Calculated properties

Calculations on monoclinic In4GaP4As [Cm, No. 8] with PBEsol yield a cell parameter a of 21.45 Å, a lattice parameter b of 4.118 Å, a cell length c of 5.824 Å, a mass per unit volume of 4.881 g/cm³, a mean nearest-neighbor separation of 2.481 Å and a conventional unit-cell parameter β of 105.7 degrees.
Calculations on rhombohedral La2GeCl2 [R-3m, No. 166] with r²SCAN+D3(BJ) yield a compression modulus of 27 GPa.
With PBE, we obtain for an atomically thin sheet of BiAs3Se2Te4 (remark: doubtful) an ionization energy of 5.02 eV.
Calculations on a sheet of SnSSe with PBE (remark: doubtful) yield an electron affinity (EA) of 5.12 eV.
Calculations on Al2AsSb [P-4m2] (+2% uniaxial strain along [110], other dimensions held) with PET-MAD-S 1.6 (machine-learned potential) yield a strain energy E_s of 2.818 meV per atom and a σ (uniaxial, tension positive) of 1.714 GPa.
With PBEsol, we obtain for tetragonal FeAl2 [I4/mmm, No. 139] (in the RuAl2 lattice) an average electron speed at the Fermi level of 1.853 10⁵ m/s, an arithmetic mean of the Voigt and Reuss shear moduli of 81.32 GPa, a Young's modulus E in the Hill approximation of 193.5 GPa, an elastic tensor component C11 of 170.4 GPa, an elastic tensor component C12 of 57.23 GPa and an elastic tensor component C13 of 76.94 GPa.
With PBE, we obtain for hexagonal ScFe5 [P6/mmm, No. 191] (under an applied pressure of 4 GPa) a volume per atom of 12.9 Å^3/atom.
With PET-OMAD-S (machine-learned potential), we obtain for Cd2BeSe3 [P3m1] a compression modulus of 56 GPa.
Calculations on orthorhombic Li4Mn4PAs3 [Amm2, No. 38] with PBE yield an electronic density of states near the Fermi level (within about 0.4 eV) of 0.453 states/eV per atom, a spin polarisation near the Fermi level of -2.44 % and a largest on-site spin moment of 1.978 μ_B.
With LDA, we obtain for Hf5NbCN5 [P3m1] an electronic density of states near the Fermi level (within about 0.4 eV) of 0.300 states/eV per atom.
Calculations on an atomically thin sheet of InI (biaxial strain ε_∥ = +1.6%) with PBEsol yield a harmonic mean of the directional hole effective masses of 0.247 m_0, a strain energy E_s of 1.808 meV per atom and an average in-plane stress σ_2D (+ tensile, − compressive) of 0.431 N/m.
With PBE, we obtain for PbAs2S4 [Pnma] (+1.5% biaxial strain in the (010) plane, other dimensions held) a mean nearest-neighbor separation of 2.419 Å, a smallest first-neighbour distance of sulfur of 2.280 Å and a longest center-to-vertex distance in the S coordination polyhedron of 2.519 Å.
Calculations on wurtzite CdS [P63mc] (-2.4% biaxial strain in the (0001) plane) with revTPSS (remark: without LO-TO splitting) yield a highest phonon wavenumber at q = 0 (without LO–TO splitting) of 296 cm-1. Experiment gives CdS (F-43m) a highest zone-centre phonon of 246 cm⁻¹ (film, 4.1 nm, 100 K, in situ resonant Raman).
Calculations on orthorhombic YScAl2N4 [Pmm2, No. 25] with SevenNet-l3i5 (machine-learned potential) yield a volume per atom of 10.9 Å^3/atom.
Calculations on Pb2Si4C3Ge3 [P3m1] with optB88-vdW yield an E_form of 0.20 eV/atom.
With PBEsol, we obtain for hexagonal InGaO3 [P6_3/mmc, No. 194] (remark: without LO-TO splitting) a highest phonon wavenumber at q = 0 (without LO–TO splitting) of 661 cm-1.
With r2SCAN, we obtain for orthorhombic HfWO5 [Pmn2_1, No. 31] (uniaxial strain ∥ [001]: -1.5%, transverse dimensions constant) a mean nearest-neighbor separation of 1.882 Å, a smallest first-neighbour distance of tungsten of 1.761 Å and a longest center-to-vertex distance in the W coordination polyhedron of 2.165 Å.
Calculations on trigonal CsAu3O2 [P-3m1, No. 164] (-2.25% (10-10) biaxial strain) with vdW-DF-cx (remark: doubtful: it relaxed to a cell whose proportions differ from the given one's by over 8%) yield a volume per atom of 21.6 Å^3/atom.
Calculations on hexagonal Li2AuAgSn2 [P-6m2, No. 187] with PET-OMAD-S (machine-learned potential) (remark: without LO-TO splitting) yield a highest phonon wavenumber at q = 0 (without LO–TO splitting) of 323 cm-1.
With PBE, we obtain for tetragonal Ta2Nb2CuAgAl10 [I4/mmm, No. 139] (+3% (001) biaxial strain) a cell parameter a of 5.647 Å, a cell length c of 16.92 Å, a mass per unit volume of 6.086 g/cm³, a mean nearest-neighbor separation of 2.803 Å, a smallest first-neighbour distance of niobium of 2.823 Å and a longest center-to-vertex distance in the Nb coordination polyhedron of 2.977 Å.
Calculations on CdSnO2 [P4mm] with SevenNet-l3i5 (machine-learned potential) (remark: doubtful: it includes the strain energy of another functional's geometry) yield an E_form of -0.99 eV/atom.
Calculations on monoclinic Zr2NbAl9 [C2/m, No. 12] with SCAN (remark: doubtful: it includes the strain energy of another functional's geometry) yield an E_form of -0.48 eV/atom.
Calculations on LaYNb2O8 [C2] with LDA yield a harmonic mean of the directional hole effective masses of 1.819 m_0.
With PBEsol, we obtain for trigonal Sn2GeSeTe2 [P3m1, No. 156] (remark: doubtful: the gap is so narrow that the bands may be inverted) a harmonic mean of the directional hole effective masses of 0.258 m_0.
With vdW-DF-cx, we obtain for monoclinic In3Li5O4 [P2, No. 3] an electronic density of states near the Fermi level (within about 0.4 eV) of 0.129 states/eV per atom.
With PBEsol, we obtain for cubic CeZrNi4 [F-43m, No. 216] a volume per atom of 14.2 Å^3/atom.
Calculations on orthorhombic FeGeSi [Cmmm, No. 65] with PBEsol yield an E_form of -0.27 eV/atom.
Calculations on ZrV3Si2Ge2 [Pm] with SevenNet-l3i5 (machine-learned potential) yield an arithmetic mean of the Voigt and Reuss shear moduli of 54.86 GPa, a Young's modulus E in the Hill approximation of 147.5 GPa, a VRH Poisson's ratio of 0.344, an aggregate compressional wave velocity V_P of 6.139 km/s, an isotropic aggregate V_S of 2.993 km/s and a Debye temperature Θ_D from the average sound velocity of 405.1 K.
With PET-OMAD-S (machine-learned potential), we obtain for GeSb2Se4 [R3m] (remark: doubtful: it includes the strain energy of another functional's geometry) a ΔE (vs. I-4m2 phase) of -72.75 meV per atom.
With Stillinger-Weber (force field), we obtain for Cd2Zn3S3Se2 [R3m] (+3% uniaxial strain along [0001], other dimensions held) a strain energy E_s of 7.853 meV per atom and a σ (uniaxial, tension positive) of 3.490 GPa.
Calculations on monoclinic Hf2TiVO8 [Pm, No. 6] with PBEsol (remark: doubtful: it includes the strain energy of another functional's geometry) yield an E_form of -3.06 eV/atom.
With GFN1-xTB (tight binding), we obtain for 2H-WSe2 (-0.5% (0001) biaxial strain) a calculated energy band gap of 1.35 eV. In experiments on unstrained WSe2 (2H, P63/mmc), the band gap is 1.2 eV (bulk, indirect).